First-principles data

| compound | symmetry | case | theory | remark | result | experimental value |
|---|---|---|---|---|---|---|
| ScBS3 | C2/m | - | PET-OMAD-S (machine-learned potential) | - | enthalpy of formation -1.1 eV per atom | - |
| Ag₂CuVTe₄ | P4̄2m, tetragonal | - | HISS | - | electron effective mass m* 1.10 m0 | - |
| Sn₃Ge₄C | P3m1, trigonal | +2% [0001] uniaxial strain, lateral dimensions fixed | PET-OMAD-S (machine-learned potential) | - | elastic strain energy 3.748 meV per atom; uniaxial stress (tension positive) 2.460 GPa | - |
| Sn₂Pt₂S₇Te | Cm, monoclinic | sheared by +1.8% between the [001] and [010] axes | r2SCAN meta-GGA | without LO-TO splitting | maximum zone-center phonon frequency (no LO-TO splitting) 337 cm-1 | - |
| CuAu-ordered copper aluminum diselenide | - | - | r2SCAN+D3(BJ) | - | cell volume per atom 21 A^3/atom | CuAlSe2 (I-42d): volume 21.54 Å³/atom (diffraction) |
| Fr₂TiCl₆ | Fm3̄m, cubic | - | DD-r2SCANH | - | theoretical electronic band gap 5.4 eV | - |
| LaNiGe | P4/nmm, tetragonal | - | r2SCAN+rVV10 | - | theoretical electronic band gap 0.0 eV | - |
| ScGaAl₂N₄ | P4mm, tetragonal | at p = 4 GPa | HSE06 hybrid DFT | - | theoretical minimum direct band gap 1.867 eV | - |
| Ca3VN3 | Cmcm | - | DD-RSH-CAM | - | theoretical minimum direct band gap 2.452 eV | - |
| ZrW₂S₅Se | Cm, monoclinic | (001) plane strained biaxially by +2.25%, remaining dimensions unchanged | r2SCAN+rVV10 | - | average nearest-neighbor distance ⟨d_NN⟩ 2.463 angstrom; min. W–1NN distance 2.381 angstrom; maximum first-shell bond length around tungsten 2.833 angstrom | - |
| Ti₂NP | R3m, rhombohedral | at the lattice parameters of Ti₂NAs | HSE12 | - | density of states within about 0.2 eV of the Fermi energy 0.098 states/eV per atom | - |
| TiRuAl₄ | Cmmm, orthorhombic | - | SevenNet-l3i5 (machine-learned potential) | - | VRH shear modulus G 41.75 GPa; polycrystalline Young's modulus (Hill) 110.9 GPa; Poisson's ratio (Hill) 0.328; longitudinal acoustic velocity (polycrystalline average) 6.497 km s⁻¹; aggregate shear-wave velocity V_S 3.284 km s⁻¹; Θ_D (elastic) 415.4 K | - |